With DFT-HSE06, we obtain for orthorhombic CuFe2S3 (010) [Pnma] (t_film = 14.4 Å) a computed band gap of 0.00 eV. With DFT (LDA), we obtain for CdPb3SSeTe2 [Fmmm] a computed band gap of 0.15 eV. With GW (G₀W₀@r2SCAN), we obtain for a sheet of HfZrTi2Se8 a computed band gap of 0.97 eV. Calculations on orthorhombic Pt5In [Cmmm] with r2SCAN+D3(BJ)+SOC yield a computed band gap of 0.00 eV. Calculations on rhombohedral Ti3Ru4Zn (11-20) [R-3m] (t_film = 4.3 Å) with DFT-PBEsol yield a computed band gap of 0.00 eV. Calculations on the (110) surface of Mg3La4Co2 [P2/m] (6.6 Å film) with HSE03 yield a computed band gap of 0.00 eV. Calculations on the (110) surface of Pd4Au3 [Immm] (11.4 Å film) with DFT-HSE06 yield a computed band gap of 0.00 eV. Calculations on the (010) surface of GeSiO4 [Cmmm] (15.3 Å film) with HSEsol yield a computed band gap of 4.33 eV. Calculations on tetragonal ordered Hf0.8Zr0.2C [I4/mmm] with DFT-PBEsol yield a computed band gap of 0.00 eV. With HISS+SOC, we obtain for Sr2V2O7 [C2/m] a computed band gap of 5.73 eV. As measured, Sr2V2O7 (P-1) has a band gap of 2.97 eV (powder, UV-visible absorption edge). With DFT-HSE06, we obtain for CuAgHgSiS4 [I-4] a computed band gap of 1.40 eV. With DFT-r2SCAN, we obtain for monoclinic Cu2Ag2TiTe4 [C2] a computed band gap of 1.09 eV. Calculations on cubic ScTiIrNi (110) [F-43m] (t_film = 4.4 Å) with rMS-RPBEl yield a computed band gap of 0.00 eV. Calculations on the (11-20) surface of RbLi2BiCl6 [R-3] (9.9 Å film) with HISS yield a computed band gap of 4.91 eV. Calculations on the (10-11) surface of LiCo6Ge6 [P6/mmm] (3.7 Å film) with DFT-r2SCAN yield a computed band gap of 0.00 eV. With DFT-PBEsol, we obtain for fcc Al (001) (t_film = 6.0 Å) a computed band gap of 0.00 eV. Experiment gives bulk Al (Fm-3m) a band gap of 0 eV (a metal, no gap). Calculations on the (001) surface of UMoC2 [Pnma] (5.5 Å film) with r2SCAN+SOC yield a computed band gap of 0.00 eV. With HISS, we obtain for tetragonal Sc2RuZn2 [I4/mmm] a computed band gap of 0.00 eV. With DFT-PBEsol, we obtain for tetragonal ordered SnS0.2Se0.8 (100) [I4/mmm] (t_film = 6.3 Å) a computed band gap of 0.00 eV. With DFT-HSE06, we obtain for tetragonal CrMnAl2 (110) [P4mm] (t_film = 8.2 Å) a computed band gap of 0.00 eV. With DFT-HSE06, we obtain for hexagonal Hf4AuZnC2 [P-6m2] a computed band gap of 0.00 eV. Calculations on tetragonal Mn2FeAl3 [P4/mmm] with v2-sregTM yield a computed band gap of 0.00 eV. With DFT-HSE06, we obtain for orthorhombic KHg2AlS4 (100) [I222] (t_film = 12.8 Å) a computed band gap of 3.04 eV. Calculations on orthorhombic Ti2NbGe6 (001) [C222] (t_film = 6.7 Å) with HSEsol yield a computed band gap of 0.00 eV.